Calculated properties

Ca2Ni6Cu3Ag (Imm2), -0.75% uniaxial strain along [001] | r²SCAN | a-axis lattice constant: 4.969 Å | length of lattice vector b: 8.104 Å | lattice constant c: 8.524 Å | theoretical density: 7.070 g cm⁻³ | mean nearest-neighbour distance: 2.498 Å | d<sub>min</sub>(Ca–first shell): 2.809 Å
C<sub>4</sub>H<sub>5</sub>N<sub>3</sub>O<sub>5</sub> (P-1, #2), -3.6% biaxial (001) strain at constant perpendicular cell length | r2SCAN+D3(BJ) (remark: doubtful) | electron effective mass m*: 6.73 m_0
Ti<sub>10</sub>B<sub>5</sub>CSi<sub>4</sub> (Pm, #6), -0.5% uniaxial strain parallel to [100] | r²SCAN | a-axis lattice constant: 5.434 Å | length of lattice vector b: 3.139 Å | lattice constant c: 15.65 Å | theoretical density: 4.114 g cm⁻³ | mean nearest-neighbour distance: 2.274 Å | d<sub>min</sub>(C–first shell): 2.105 Å
Cd5PbS3Se3 (P3m1) | PBEsol | electron effective mass m*: 0.20 m_0
SnZn6S7 (R3m) | r²SCAN | cell volume per atom: 21.0 Å³ per atom
Ni<sub>2</sub>B (P6<sub>3</sub>/mmc, #194) | PBEsol | bulk modulus B<sub>0</sub>: 228 GPa; vs measured: Ni2B (I4/mcm): bulk modulus 236.8 GPa (powder, high-pressure X-ray diffraction)
TaZrCo<sub>4</sub>Mo<sub>2</sub> (P-4m2, #115) | PET-OMat-S (machine-learned potential) | cell volume per atom: 13.9 Å³ per atom
Pd<sub>7</sub>Cu (Fm-3m, #225) | GFN1-xTB (tight binding) | v<sub>L</sub> (polycrystal): 3.864 km s⁻¹ | S-wave velocity of the polycrystalline material: 1.244 km s⁻¹ | θ<sub>D</sub> from the mean sound velocity: 169.3 K
InAl<sub>5</sub>N<sub>6</sub> (P3m1, #156) | GW (G0W0@PBE) | calculated energy band gap: 2.70 eV
Mn<sub>4</sub>CoIr<sub>7</sub>Al<sub>4</sub> (P-43m, #215) | TM | magnetic moment per atom: 1.00 μB/atom
Pb3Au2Zn2P4 (P-3m1), +3.6% shear strain between [11-20] and [0001] | r²SCAN | 589 nm reflectivity: 52.40 % | refractive index at a wavelength of 589 nm: 4.365 | extinction coefficient at 589 nm: 2.810 | refractive index at a wavelength of 193 nm: 1.095 | extinction coefficient at 193 nm: 2.059
α-Li<sub>6</sub>UO<sub>6</sub> | PBEsol | static dielectric constant: 6.9
CS<sub>2</sub> (Pnma, #62) | rev-vdW-DF2 (remark: doubtful) | electron effective mass m*: 1.65 m_0
HgMg<sub>4</sub>Se<sub>2</sub>Te<sub>3</sub> (R3m, #160), +1.6% uniaxial strain parallel to [11-20] | GW (G0W0@r2SCAN) | calculated min. direct gap: 1.768 eV
Ru<sub>3</sub>Ge<sub>4</sub> (C2/m, #12) | r²SCAN | theoretical density: 8.624 g cm⁻³ | mean nearest-neighbour distance: 2.478 Å | a-axis lattice constant: 11.86 Å | length of lattice vector b: 3.944 Å | lattice constant c: 5.045 Å | conventional unit cell angle β: 104.3 degrees
Ta2CoPt2CuAl2 (P-4m2) | PBEsol+DMFT | largest paramagnetic-state d-shell local moment at long times: 0.834 Bohr magnetons | max. instantaneous d moment: 1.520 Bohr magnetons | effective mass enhancement: 1.725